According to DD-r²SCANH, Ca2VAsO7 in No. 8 (+1% uniaxial strain along [100]) has a calculated energy band gap of 6.98 eV.

According to PBEsol+DMFT, half-Heusler TiPtGe has a largest long-lived d-shell local moment in the paramagnetic state of 0.053 Bohr magnetons and an instantaneous d-shell moment (maximum over sites) of 1.573 Bohr magnetons.

At the PBEsol level, Ta3MoW4 in P4/mmm shows a second-order elastic constant C33 of 448.3 GPa, a second-order elastic constant C44 of 102.3 GPa, a VRH Poisson's ratio of 0.322, a speed of sound (longitudinal, polycrystalline) of 4.905 km s⁻¹, a transverse elastic wave velocity in the polycrystal of 2.513 km s⁻¹ and a Debye temperature from elastic wave velocities of 330.9 K.

At the MS2 level, chalcopyrite CuAlTe2 (remark: doubtful: it includes the strain energy of another functional's geometry) shows an E_f of -0.35 eV/atom.

In the lab, SiO2 (P42/mnm) at ambient pressure shows a highest zone-centre phonon of 966.2 cm⁻¹ (Raman). At the BKS (force field) level, pyrite-type SiO2 (at 6 GPa) (remark: without LO-TO splitting) shows a top zone-centre optical mode of 1119 cm⁻¹.

In the lab, CO2 (solid, Pa-3) at ambient pressure shows a refractive index of 1.41 (at 589 nm). According to G0W0+BSE, CO2 in No. 166 (at 6 GPa) has a ground-state direct-exciton binding energy of 4.379 eV, a lowest dipole-allowed exciton energy of 9.855 eV and a refractive index at 589 nm including excitonic effects of 1.576.

According to PET-MAD-S 1.6 (machine-learned potential), CdZn3STe3 in R3m has an E_f of -0.64 eV/atom.

At the r2SCAN level, Cs4BeSb2 in No. 166 shows a conduction-band effective mass of 0.33 m_e.

According to r2SCAN, K2Ca2IBr5 in No. 1 has a conduction-band effective mass of 0.37 m_e.

At the r2SCAN level, La2YO3 in P-3m1 shows a density of states within about 0.2 eV of the Fermi energy of 0.466 states/eV per atom.

According to PBEsol, MgCdZnS3 in No. 8 has a highest Gamma-point phonon wavenumber of the calculated cell of 349.3 cm⁻¹.

At the r²SCAN+D3(BJ) level, Zn3STe2 in No. 36 shows a hole effective mass m_h* harmonically averaged over directions of 0.392 m_e.

According to r2SCAN, SrPb4Se2S3 in No. 71 has a mean atomic volume of 28.1 A^3/atom.

At the PET-MAD-S 1.6 (machine-learned potential) level, W2SiC in No. 44 shows a bulk modulus B_0 of 271 GPa.

Experimentally, LuPO4 (I41/amd) has a volume of 11.45 Å³/atom (diffraction). According to r²SCAN+D3(BJ), LuPO4 in No. 125 has a mean atomic volume of 10.3 A^3/atom.

According to r²SCAN+rVV10, WTe2 in No. 160 has a mean atomic volume of 25.9 A^3/atom.

According to revTPSS, ordered AlAs0.25Sb0.75 in No. 38 (at 3 GPa) has a mean atomic volume of 26.5 A^3/atom.

According to PBEsol, InB3AsBi3 in No. 38 has an E_f of 0.62 eV/atom.

At the r2SCAN level, Ti4TaAg3Al2 in No. 99 shows a 300 K lattice-scattering resistivity in the basal plane of 32.16 μΩ-cm, a phonon-limited electrical resistivity ρ_c at 300 K of 124.0 μΩ-cm, a dimensionless electron–phonon coupling λ_el-ph of 0.586 and an electron MFP at 300 K of 2.750 nm.

At the HSE06 level, MgCdCu4O6 in No. 25 shows a bulk modulus B_0 of 94 GPa.

At the r2SCAN level, Cs4AuCuAs2 in No. 12 shows a mean atomic volume of 35.8 A^3/atom.

At the PET-OMat-S (machine-learned potential) level, V3Zn6Al2Ga in C2/m shows a mean atomic volume of 14.2 A^3/atom.

According to r2SCAN, CaYIr2Ga in No. 44 has a density of states within about 0.2 eV of the Fermi energy of 0.519 states/eV per atom.

Measurements on CaO (Fm-3m) find a band gap of 6.9 eV (rocksalt). According to HSE06, CaO has a calculated energy band gap of 5.26 eV.